Calculated properties

Within GGA-PBE, h-boron nitride (-3% uniaxial strain along [11-20]) is found to have a me* of 0.53 m0.
As measured, LaOI (P4/nmm) has a volume of 26.12 Å³/atom (diffraction). tetragonal lanthanum oxide iodide (P4/nmm, no. 129) was studied in GGA-PBEsol, where its average volume per atom equals 26 Å³/atom.
trigonal Pb2SSe (P-3m1, no. 164) was studied in GGA-PBEsol, where its density equals 6.570 g/cm3, its average nearest-neighbor distance equals 2.910 Å, its a equals 5.040 Å, its unit-cell edge length c equals 12.07 Å and its average of the 4 shortest interatomic distances from the Pb site equals 2.921 Å.
In the lab, Pd3Fe (atomically ordered cubic (Cu3Au type), Pm-3m) shows a bulk modulus of 188 GPa (single crystal, high-pressure single-crystal neutron diffraction). Within GGA-PBE, cubic Pd3Fe (Pm-3m, no. 221) (on the lattice of Ni3Fe) is found to have a K0 of 587 GPa.
As measured, SnO2 (P42/mnm) has a volume of 11.91 Å³/atom (diffraction). tetragonal tin(IV) oxide (I4/m, no. 87) was studied in PET-OMat-S (machine-learned potential), where its average volume per atom equals 16 Å³/atom.
Within GGA-PBEsol, orthorhombic tridymite (silicon(IV) oxide) (C222_1, no. 20) (-1% biaxial strain in the (001) plane) (remark: doubtful) is found to have a harmonic mean of the directional hole effective masses of 2.422 m0.
Within GGA-PBEsol, Co2PtNiSi4 (Pm) is found to have an a of 5.158 Å, a b lattice parameter of 3.333 Å, a unit-cell edge length c of 5.766 Å, a density of 8.107 g/cm3, an average nearest-neighbor distance of 2.281 Å and a lattice angle β of the conventional cell of 90.58 deg.
tetragonal La2Co2AlAs (P4mm, no. 99) (+0.5% biaxial strain in the (001) plane) was studied in GGA-PBEsol, where its computed band gap equals 0.0 eV.
An ultrathin sheet of BiSb5Te9 (+2% uniaxial strain along a shortest lattice vector) was studied in GGA-PBE, where its E_vac − E_CBM equals 4.5 eV.
tetragonal SrPbTi2O6 (P4/mmm, no. 123) (+1.5% biaxial strain in the (001) plane, other dimensions held) was studied in r2SCAN meta-GGA, where its strain energy equals 6.769 meV per atom and its avg. in-plane stress (+ = tension) equals 6.205 GPa.
orthorhombic Hf3TiO8 (C222, no. 21) (+2% biaxial strain in the (001) plane, other dimensions held) was studied in MACE-MPA-0+D3(BJ) (machine-learned potential), where its strain energy equals 11.76 meV per atom and its avg. in-plane stress (+ = tension) equals 6.777 GPa.
rhombohedral Au5Sn (R32, no. 155) (-2.25% biaxial strain in the (0001) plane) was studied in GGA-PBE (remark: doubtful), where its strain energy equals 10.50 meV per atom.
tetragonal Ga4Al3As6Bi (I-4m2, no. 119) was studied in GFN1-xTB (tight binding) (remark: without LO-TO splitting), where its highest Γ-point phonon frequency equals 326 1/cm.
tetragonal TaNb (P4/mmm, no. 123) was studied in GGA-PBE, where its average volume per atom equals 18 Å³/atom.
As measured, SiC (cubic, F-43m) has a smallest direct gap of 6.0 eV (300 K). Within GFN1-xTB (tight binding), 4H-SiC (P63mc) is found to have a computed minimum direct band gap of 3.118 eV.
orthorhombic HfCoB (Pmma, no. 51) was studied in GGA-PBE, where its ΔEf equals -0.7 eV per atom.